Computed values

According to DFT-r2SCAN, NbCoMo4 in Cmm2 (remark: doubtful: a missing or small moment may come from starting with too little spin, or none; without LO-TO splitting) has a highest zone-center phonon of 271 cm-1.
According to AM05, LaNb2Ru3 in P4/mmm has a density of states within about 0.4 eV of the Fermi level of 0.681 states/eV per atom.
At the EAM (force field) level, Au1 Cu2 Ni1 in R3m (remark: without LO-TO splitting) shows a highest zone-center phonon of 249 cm-1.
According to PET-OMat-S (machine-learned potential), inverse Heusler Fe2CoSi has a formation energy of -0.37 eV/atom.
According to DFT-HSE06, ordered Rb0.5K1.5NaP in P3m1 has a density of 2.049 g/cm³, a mean distance to the nearest neighbour of 3.229 Å, a lattice constant a of 5.232 Å, a lattice constant c of 10.62 Å and a mean distance from the P site to its 3 nearest neighbours of 3.021 Å.
According to AM05, AgNbMoAl in P4mm has a volume of 16.6 Å³/atom.
According to DFT-HSE06, Au2 Ca5 O8 in I4/mmm has a calculated band gap of 2.93 eV.
At the DFT-PBEsol level, Ag1 La1 Pt1 in P4/nmm shows a bulk modulus of 99 GPa.
According to DFT-r2SCAN, ordered LaAlTe0.5Se1.5 in Pm has a volume of 26.0 Å³/atom.
At the DFT-PBEsol level, Al1 C1 N1 Si1 in P3m1 (+2.4% (0001) biaxial strain, out-of-plane dimension fixed) shows an energy relative to the unstrained cell of 19.69 meV/atom and a mean in-plane stress, positive in tension of 12.10 GPa.
At the DFT-r2SCAN level, C1 Ta2 Zr1 in Cmmm (+2% (001) biaxial strain, out-of-plane dimension fixed) (remark: without LO-TO splitting) shows a highest zone-center phonon of 722 cm-1.
According to PBEsol+D3(BJ), ordered GaAs0.75Sb0.25 in I-42m has a formation energy of -0.21 eV/atom.
At the DFT-r2SCAN level, KMgCuS2 in P2/c (at 1.5 GPa) (remark: without LO-TO splitting) shows a highest zone-center phonon of 422 cm-1.
According to DFT-PBEsol, Mg2Si2P3Sb in C2 (on the lattice of Mg2Si2P3As) (remark: doubtful) has a mean electronic relative permittivity of 10.34 and a long-wavelength refractive index (mean over directions) of 3.215.
At the DFT-PBEsol level, As1 Ba1 Fe2 P1 in I4mm (-1.5% strain applied along the [100] axis) shows a calculated band gap of 0.00 eV.
At the OFR2 level, ordered SrMgAuSi1.5Ge0.5 in C2 shows a volume of 20.3 Å³/atom.
According to rMS-RPBEl, Cu1 Sn2 in Fm-3m has a calculated band gap of 0.00 eV.
According to DFT-r2SCAN, Bi1 Na3 Sb2 Te6 in C2/m has a mean distance from Bi to its 6 nearest neighbours of 3.149 Å and a mean distance from Sb to its 6 nearest neighbours of 3.094 Å.
According to N12, O6 Pb1 Sn2 in Cm has a calculated band gap of 0.71 eV.
At the DFT-r2SCAN level, wurtz-stannite Cu2CdSiS4 (+0.75% strain applied along the [010] axis) shows a volume of 19.2 Å³/atom. In experiments on unstrained Cu2CdSiS4 (Pmn21), the volume is 19.24 Å³/atom (diffraction).
At the DFT-PBEsol level, SrCa3Cl4Br4 in Cm shows a transverse speed of sound in a polycrystal of 1.926 km/s and an elastic Debye temperature of 209.5 K.
At the TASK level, beta-beryllium oxide (+4.5% strain applied along the [100] axis) shows a calculated smallest direct gap of 9.387 eV. Experimentally, unstrained BeO (P63mc) has a band gap of 10.6 eV.
At the DFT-r2SCAN level, In7Sn2 in P-31m (+1.6% biaxial strain in the (11-20) plane) shows a lattice constant a of 5.913 Å, a lattice constant c of 8.158 Å, a density of 7.097 g/cm³, a mean distance to the nearest neighbour of 3.340 Å, a shortest distance from Sn to its first shell of neighbours of 3.337 Å and a longest distance from Sn to its first shell of neighbours of 3.456 Å.
At the DFT (LDA) level, Au3In in Pmmn (at 9 GPa) shows a density of states within about 0.2 eV of the Fermi level of 0.297 states/eV per atom.